Simulation summary

Calculations on NbZr3O8 in I4/mmm (at 3 GPa) with r2SCAN yield a density of electronic states g(E) within roughly 0.4 eV on either side of the Fermi level of 0.336 states/eV per atom.
Calculations on CdNiO2 in R-3m with LAK yield a net magnetic moment μ of 0.5 μB per atom.
With PET-MAD-S 1.6 (machine-learned potential), we obtain for Nb2AsP in Cc a volume per atom of 17 Å^3/atom.
Calculations on MgCu4O5 in P63mc with PBEsol yield a calculated electronic band gap of 0.0 eV.
Calculations on TaWS2Se2 in P3m1 (uniaxial strain ∥ [11-20]: -1.5%) with PBE+D3(BJ) yield a volume per atom of 19 Å^3/atom.
Calculations on cubic cesium germanium iodide with LDA yield a calculated E_g^dir of 0.155 eV. Measurements on CsGeI3 (R3m) find a band gap of 1.6 eV.
Calculations on Mo2PtAg in Pmm2 (-2% uniaxial strain along [001]) with PBE yield a lattice parameter along the a axis of 2.760 Å, a b of 4.583 Å, a unit-cell parameter c of 4.953 Å, a volumetric mass density of 13.12 g/cm3, a mean nearest-neighbour (NN) spacing of 2.755 Å and a min. Pt–1NN distance of 2.760 Å.
Calculations on HfTi2NiSi4 in Pm (under biaxial strain of -1% in the (010) plane) with PBE yield a density of electronic states g(E) within roughly 0.2 eV on either side of the Fermi level of 0.528 states/eV per atom.
With r2SCAN, we obtain for GeC3O8 in C2 (uniaxial strain ∥ [100]: +1%) a harmonic mean of the directional hole effective masses of 2.063 m_e, an E_strain of 0.286 meV atom⁻¹ and a tension-positive uniaxial stress of 1.439 GPa.
Calculations on SnWTe4 in P2/m with r2SCAN+rVV10 (remark: doubtful: it includes the strain energy of another functional's geometry) yield a formation energy from the elements of 0.0 eV/atom.
Calculations on CsCl-type iron monoaluminide with PET-OMat-S (machine-learned potential) yield a modulus of rigidity (Hill average) of 78.03 GPa, a VRH Young's modulus of 202.4 GPa, an elastic modulus C11 of 213.7 GPa, an elastic modulus C12 of 142.5 GPa and an elastic modulus C44 of 131.0 GPa. In the lab, FeAl (Pm-3m) shows a Young's modulus of 250 GPa (B2, polycrystal, typical for 40-49 at.% Al).
Calculations on B2 CoAl in Pm-3m (at 10 GPa) with LDA yield a calculated electronic band gap of 0.0 eV. Experiment gives CoAl (Pm-3m) at ambient pressure a band gap of 0 eV (metallic, no gap).
Calculations on TiWAl2 in Pmmm with PBEsol yield a volume per atom of 15 Å^3/atom.
With rSCAN, we obtain for CrMoC2 in R-3m ((0001) plane strained biaxially by +2%, remaining dimensions unchanged) a density of electronic states g(E) within roughly 0.2 eV on either side of the Fermi level of 0.411 states/eV per atom, a mean Fermi speed of 3.659 10⁵ m/s, a spin polarization around the Fermi energy of 12.62 %, a largest single-site spin moment (m_max) of 2.487 μ_B, an E_strain of 15.70 meV atom⁻¹ and a mean biaxial stress (tension positive) of 12.70 GPa.
Calculations on half-Heusler TiCoAs in F-43m (at 5 GPa) with GW (G0W0@PBE) yield a calculated electronic band gap of 1.6 eV.
With PBEsol, we obtain for ilmenite-type MnNiO3 in R-3 (-1.6% biaxial strain in the (11-20) plane) a volume per atom of 9 Å^3/atom.
Calculations on Zr3Nb3C4 in P3m1 with LDA yield a calculated electronic band gap of 0.0 eV.
Calculations on PbMg2SeTe2 in Imm2 with PBEsol yield a volume per atom of 35 Å^3/atom.
Calculations on TiPtSe4 in P2/m with vdW-DF-cx yield a volume per atom of 22 Å^3/atom.
With PBEsol, we obtain for AlSb (aluminum antimonide) in F-43m a calculated electronic band gap of 1.1 eV. Experimentally, it has a band gap of 1.68 eV (27 K).
With SevenNet-0 (machine-learned potential), we obtain for Co3Fe in C2/m a volume per atom of 11 Å^3/atom.
With HSE06, we obtain for 1T-tin disulfide a calculated electronic band gap of 2.1 eV. As measured, it has a band gap of 2.2 eV (n-type).
With PBE, we obtain for In2GaPSb2 in Imm2 (remark: doubtful) a modulus of rigidity (Hill average) of 24.47 GPa, a VRH Young's modulus of 62.02 GPa, a polycrystalline Poisson's ratio ν (Hill average) of 0.267, an empirical Vickers hardness estimate of 3.696 GPa, a polycrystalline P-wave velocity of 3.855 km s⁻¹ and a S-wave velocity of the polycrystalline material of 2.173 km s⁻¹.
With PBEsol, we obtain for In2PbP2 in Cmcm (+1.6% [100] uniaxial strain, lateral dimensions fixed) a mean nearest-neighbour (NN) spacing of 2.579 Å, a min. In–1NN distance of 2.640 Å and a longest In bond length in the first coordination shell of 3.277 Å.
Calculations on Na2LiSbO4 in P-6m2 (-0.5% biaxial strain in the (0001) plane) with MACE-MPA-0 (machine-learned potential) yield an E_strain of 0.360 meV atom⁻¹ and a mean biaxial stress (tension positive) of -0.872 GPa.
With GFN1-xTB (tight binding), we obtain for Ti2CN in R-3m (under biaxial strain of -1% in the (0001) plane) an E_strain of 2.512 meV atom⁻¹ and a mean biaxial stress (tension positive) of -4.680 GPa.
Calculations on FeNi2 in Fmmm with PBE yield a lattice parameter along the a axis of 3.556 Å, a b of 3.558 Å, a unit-cell parameter c of 10.59 Å, a volumetric mass density of 8.592 g/cm3 and a mean nearest-neighbour (NN) spacing of 2.503 Å. In the lab, FeNi2 (awaruite, Pm-3m) shows a density of 8.1 g/cm³ (natural mineral, specific gravity, minor Co, S and SiO2).
Calculations on Al2ScN3 in P3m1 (+3% uniaxial strain along [1-100]) with PBEsol yield a lattice parameter along the a axis of 3.304 Å, a unit-cell parameter c of 15.22 Å, a volumetric mass density of 3.313 g/cm3, a mean nearest-neighbour (NN) spacing of 1.923 Å, a min. N–1NN distance of 1.884 Å and a longest N bond length in the first coordination shell of 2.146 Å.
Calculations on Ge2C3 in R3m (constrained to the Si2C3 lattice) with rVV10 yield a calculated electronic band gap of 0.0 eV.
Calculations on SrMgFeH6 in F-43m with mBJ yield an average electron effective mass of 1.44 m_e.
Calculations on AuSn3 in Pm-3m with r2SCAN yield a volume per atom of 24 Å^3/atom.
Calculations on PtCu in Pm-3m with MS2 yield a density of electronic states g(E) within roughly 0.2 eV on either side of the Fermi level of 1.067 states/eV per atom, a mean Fermi speed of 3.097 10⁵ m/s and an energy difference ΔE with respect to the P3m1 phase of 13.31 meV atom⁻¹.